formula	space group	system	theory	result	experiment
Li₂PbHfSe₄	Pmm2, #25	under 1 GPa	GW (G0W0@PBE)	calculated electronic band gap 0.99 eV	-
Ba₃ZrTi₂O₉	P4/mmm, #123	-3% (100) biaxial strain	SevenNet-0 (machine-learned potential)	total energy per atom referenced to zero strain 26.53 meV per atom; ⟨σ∥⟩ (tension positive) -10.77 GPa	-
Rb3Sb2Cl9	P321	-	PBEsol	density 3.040 g/cm^3; avg. NN distance rNN 2.757 Å; lattice parameter a 7.527 Å; cell parameter along the c axis 9.117 Å; Rb-site bond length averaged over the 12 nearest neighbours 3.760 Å	-
Cd8Se3Te5	Pm	-1.2% uniaxial strain along [010]	LDA	total energy per atom referenced to zero strain 0.691 meV per atom; σ_uniaxial (tensile > 0) -0.541 GPa	-
VWO5	Amm2	-	LDA	formation energy per atom -2.51 eV atom⁻¹	-
ordered CsGeCl₁.₅I₁.₅	P4̄m2, #115	at the lattice parameters of Cs₂Sn₂Cl₃I₃	PBEsol	avg. NN distance rNN 3.087 Å; Ge-site bond length averaged over the 6 nearest neighbours 2.933 Å	-
ScTiN₂	R3̄m, #166	-	AM05	density of states N(E) averaged over approximately EF ± 0.4 eV 0.310 states/eV per atom	-
copper antimony ditelluride	Pnma, #62	-	B3LYP	calculated electronic band gap 1.05 eV	-
ordered Ge₀.₅Si₀.₅O₂	F4̄3m, #216	-	MACE-MPA-0+D3(BJ) (machine-learned potential)	mean atomic volume 19.1 Å^3/atom	-
ordered Si₀.₅Sn₀.₅	P6₃/mmc, #194	-	PBEsol	single-crystal elastic constant C33 126.6 GPa; single-crystal elastic constant C44 30.64 GPa	-
M'-YTaO4	P2/c	-	PBEsol	calculated electronic band gap 4.01 eV	optical gap 5.1 eV (at an unstated temperature, from absorption and luminescence, on a powder)
1T-RhTe2	P-3m1	-	PBEsol	mean atomic volume 23.4 Å^3/atom	RhTe2 (Pa-3): volume 22.27 Å³/atom (diffraction)
WNbS2Se2	P-6m2	-	GFN1-xTB (tight binding)	single-crystal elastic constant C33 88.28 GPa; single-crystal elastic constant C44 7.78 GPa; Poisson's ratio (Voigt–Reuss–Hill average) 0.383	-
2H-silver gallate	-	-	PET-OMAD-S (machine-learned potential)	mean atomic volume 11.9 Å^3/atom	AgGaO2 (Pna21): volume 13.59 Å³/atom (293 K, diffraction)
ordered GaP₀.₄As₀.₆	R3m, #160	-	LDA	formation energy per atom -0.35 eV atom⁻¹	-
BaAg₂S₂	P3̄m1, #164	-	PBE	mean atomic volume 24.9 Å^3/atom	volume 23.97 Å³/atom (diffraction)
MgZn₂O₃	P6₃mc, #186	+2.4% uniaxial deformation along [11̄00]	PBEsol	lattice parameter a 3.307 Å; cell parameter along the c axis 15.38 Å; density 4.711 g/cm^3; avg. NN distance rNN 1.978 Å; shortest Zn–neighbor distance in the first coordination shell 1.981 Å; largest Zn–ligand distance in the first coordination shell 1.991 Å	-
wurtzite aluminium antimonide	-	+2.4% (0001) biaxial strain, out-of-plane dimension fixed	PBE	total energy per atom referenced to zero strain 12.06 meV per atom; ⟨σ∥⟩ (tension positive) 2.687 GPa	-
rhombohedral bismuth iron oxide	R3c, #161	+1.5% (0001) biaxial strain	r2SCAN	total magnetic moment per atom 0.00 μB/atom	BiFeO3 (perovskite): saturation moment per atom 0.01 μB (in a saturating field, 5 K, weak ferromagnetism of canted antiferromagnet, epitaxial film, SQUID magnetometry)
BaCoSO	Cmcm, #63	+1% (100) biaxial strain	PBE	mean atomic volume 19.6 Å^3/atom	-
ordered Ga₀.₅Al₁.₅O₃	Cm, #8	+3.6% shear deformation between [100] and [010]	PBEsol	avg. NN distance rNN 1.817 Å; shortest Al–neighbor distance in the first coordination shell 1.775 Å; largest Al–ligand distance in the first coordination shell 2.033 Å	-
In3Ga2AsSb4	R3m	-0.8% biaxial strain in the (0001) plane	PBEsol	density of states N(E) averaged over approximately EF ± 0.2 eV 0.071 states/eV per atom; total energy per atom referenced to zero strain 1.236 meV per atom; ⟨σ∥⟩ (tension positive) -0.766 GPa	-
Sc₂Te₂Se	I4̄m2, #119	-	LDA	density 5.065 g/cm^3; avg. NN distance rNN 2.703 Å; lattice parameter a 3.815 Å; cell parameter along the c axis 19.10 Å; Te-site bond length averaged over the 3 nearest neighbours 2.756 Å	-
GaAl₂As₃	P3m1, #156	-	LDA	CBM effective mass 0.08 m0	-